{"formula": "monoclinic CoCd2O3", "sg": "Cc, No. 9", "xc": "LDA", "remark": "not the ground state; doubtful: it includes the strain energy of another functional's geometry", "ΔHf [eV/atom]": -0.95}
{"formula": "tetragonal YCuOTe", "sg": "P4/nmm, No. 129", "xc": "r2SCAN+D3(BJ)-ATM", "electron effective mass m* [m_e]": 1.16}
{"formula": "tetragonal Sc4Bi3SbSe4", "sg": "I4mm, No. 107", "xc": "N12", "volume [Å^3/atom]": 23.8}
{"formula": "W2IrPt", "sg": "I4/mmm", "xc": "WC", "electronic density of states near the Fermi level (within about 0.2 eV) [states/eV per atom]": 0.600, "average band velocity magnitude at EF [10⁵ m/s]": 5.150}
{"formula": "monoclinic Ag2CuGaF6", "sg": "C2/m, No. 12", "xc": "r2SCAN", "unit cell dimension a [Å]": 6.732, "lattice constant b [Å]": 8.553, "length of lattice vector c [Å]": 4.976, "density [g/cc]": 5.683, "average nearest-neighbour interatomic distance [Å]": 1.940, "lattice angle β of the conventional cell [deg]": 109.2}
{"formula": "LuGaAl2S6", "sg": "R3m", "xc": "HSE06", "computed minimum vertical band gap [eV]": 2.287}
{"formula": "trigonal ordered LiSe0.75S0.25", "sg": "P3m1, No. 156", "xc": "MACE-MPA-0 (machine-learned potential)", "ΔHf [eV/atom]": -0.88}
{"formula": "hexagonal Cs2AgAuTe2", "sg": "P-6m2, No. 187", "case": "+1% axial strain in the [0001] direction", "xc": "LDA", "volume [Å^3/atom]": 34.5}
{"formula": "monoclinic Rb2PdAsP", "sg": "P2_1/m, No. 11", "case": "-1.2% isotropic strain within the (001) plane", "xc": "PBEsol", "remark": "without LO-TO splitting", "ω_max(Γ) [1/cm]": 401}
{"formula": "CdBi2PbO6", "sg": "R3", "xc": "SevenNet-l3i5 (machine-learned potential)", "G_Hill [GPa]": 24.05, "Young's modulus E in the Hill approximation [GPa]": 65.77, "c11 [GPa]": 144.1, "c12 [GPa]": 100.7, "c13 [GPa]": 52.90, "c33 [GPa]": 90.35}
{"formula": "CoN", "sg": "F-43m", "case": "-1.5% uniaxial strain along [110]", "xc": "PBEsol", "remark": "without LO-TO splitting", "ω_max(Γ) [1/cm]": 647}
{"formula": "monoclinic InGa2N2As", "sg": "Cm, No. 8", "xc": "LAK", "remark": "doubtful: it includes the strain energy of another functional's geometry", "mixing energy relative to In3N2As and Ga3N2As in the Imm2 structure [meV per atom]": -1.386}
{"formula": "tetragonal BeNa2SnS4", "sg": "I-4, No. 82", "xc": "HSE06", "computed VBM–CBM gap [eV]": 3.45}
{"formula": "ThTlInF6", "sg": "P-6", "case": "+3% biaxial strain in the (0001) plane", "xc": "LDA", "computed VBM–CBM gap [eV]": 2.64}
{"formula": "YPdP", "sg": "P63/mmc", "case": "+2% biaxial strain in the (0001) plane", "xc": "PBEsol", "remark": "doubtful: the average over energy may be far from the value at the Fermi level itself, and can even change the other way", "electronic density of states near the Fermi level (within about 0.2 eV) [states/eV per atom]": 0.356}
{"formula": "monoclinic MgCdSnSeS2", "sg": "Cm, No. 8", "xc": "AM05", "remark": "doubtful", "electron effective mass m* [m_e]": 0.26}
{"formula": "tetragonal LaRu2SiAs", "sg": "I4mm, No. 107", "xc": "PET-MAD-S 1.6 (machine-learned potential)", "lowest Γ-point phonon frequency excluding acoustic modes (imaginary reported as negative) [1/cm]": 96.41}
{"formula": "rhombohedral HfSeH2", "sg": "R-3m, No. 166", "xc": "vdW-DF3-opt1", "volume [Å^3/atom]": 12.6}
{"formula": "orthorhombic LaTaO4", "case": "-3.6% isotropic strain within the (010) plane", "xc": "PBEsol", "computed minimum vertical band gap [eV]": 3.887}
{"formula": "tetragonal Hf2NbCN2", "sg": "I4mm, No. 107", "xc": "PET-OMat-S (machine-learned potential)", "c44 [GPa]": 118.9, "ν_VRH": 0.258, "longitudinal wave speed cL in a polycrystal [km s⁻¹]": 6.275, "transverse wave speed cT in a polycrystalline solid [km s⁻¹]": 3.585, "elastic Debye temperature θD [K]": 521.9}
{"formula": "tetragonal FePdCu2", "sg": "P4mm, No. 99", "xc": "r2SCAN+rVV10", "electronic density of states near the Fermi level (within about 0.2 eV) [states/eV per atom]": 0.485, "average band velocity magnitude at EF [10⁵ m/s]": 5.129, "spin polarization ratio near the Fermi energy [%]": -44.50, "largest local spin magnetic moment μ_spin [μB]": 3.166}
{"formula": "AgCuBr6", "sg": "P312", "xc": "PBEsol", "ΔHf [eV/atom]": -0.22}
{"formula": "monoclinic Ag2CdGeTe2Se2", "sg": "C2, No. 5", "case": "+1.5% isotropic strain within the (100) plane", "xc": "r2SCAN", "volume [Å^3/atom]": 29.4}
{"formula": "As2S2Te", "sg": "R3m", "case": "on the lattice of Sb2S2Te", "xc": "LDA (VWN)", "computed VBM–CBM gap [eV]": 0.37}
{"formula": "A15 V3Au", "sg": "Pm-3n", "xc": "PET-MAD-S 1.6 (machine-learned potential)", "volume [Å^3/atom]": 14.2, "measured": "V3Au (Pm-3m): volume = 15.57 Å³/atom (diffraction)"}
{"formula": "orthorhombic ordered Mg0.5Zn0.5O", "sg": "Pmn2_1, No. 31", "case": "+1.6% isotropic strain within the (001) plane", "xc": "PBEsol", "computed VBM–CBM gap [eV]": 1.74, "measured": "Mg0.5Zn0.5O (alloy): band gap = 4.5 eV (film, metastable solid solution)"}
{"formula": "cubic MgZrIrTl", "sg": "F-43m, No. 216", "xc": "PBEsol", "lowest Γ-point phonon frequency excluding acoustic modes (imaginary reported as negative) [1/cm]": 117.7, "ne − no": 0.000}
{"formula": "alpha-PbO2-type GeO2", "sg": "Pbcn", "xc": "AM05", "mean electronic dielectric constant ε∞": 4.345, "zero-frequency electronic refractive index (directional average)": 2.084, "measured": "GeO2 (P42/mnm): electronic permittivity = 4.1 (in the basal plane); GeO2 (amorphous): refractive index = 1.61 (at 587.1 nm)"}
{"formula": "orthorhombic Pd4Ga", "sg": "Cmmm, No. 65", "xc": "HSE06", "elastic Debye temperature θD [K]": 273.4}
{"formula": "Sn2AuI7", "sg": "P-1", "xc": "PBEsol", "remark": "doubtful", "mean electronic dielectric constant ε∞": 10.23, "zero-frequency electronic refractive index (directional average)": 3.199}
{"formula": "tetragonal ZnSiN2", "sg": "I-42d, No. 122", "case": "pressurized to 3 GPa", "xc": "r2SCAN", "unit cell dimension a [Å]": 4.424, "length of lattice vector c [Å]": 8.264, "density [g/cc]": 4.988, "average nearest-neighbour interatomic distance [Å]": 1.813, "minimum first-shell distance around Si [Å]": 1.740, "maximum first-shell Si–neighbour separation r_max [Å]": 1.740}
{"formula": "orthorhombic WRuCoCu", "sg": "Pmmm, No. 47", "xc": "MS-B86bl", "electronic density of states near the Fermi level (within about 0.2 eV) [states/eV per atom]": 0.485, "average band velocity magnitude at EF [10⁵ m/s]": 3.289}